[HSEsol] SbCr2AlO6 (R3, no. 146): atomic volume = 10.2 Å³/atom
[vdW-DF2] Sc5PdSi4 (P4/mmm): atomic volume = 19.1 Å³/atom
[GGA-PBEsol] Ca2HfNb3Ir4 (C222), at 6 GPa: atomic volume = 19.8 Å³/atom
[PET-MAD-S 1.6 (machine-learned potential)] Ga7P2Bi2Sb3 (R3m, no. 160), pressure: 4 GPa: atomic volume = 25.5 Å³/atom
[GGA-PBEsol] VAu (P4/mmm, no. 123), -1.5% uniaxial deformation along [001]: atomic volume = 14.8 Å³/atom
[DFT-LDA] Ni3Bi (I4/mmm): atomic volume = 12.9 Å³/atom
[optB86b-vdW] Fe7Al (Fm-3m): atomic volume = 11.5 Å³/atom
[MACE-MPA-0 (machine-learned potential)] BaAl4S7 (C2/c): atomic volume = 25.5 Å³/atom [lab value: BaAl4S7 (Pmn21): volume 22.61 Å³/atom (293 K, diffraction)]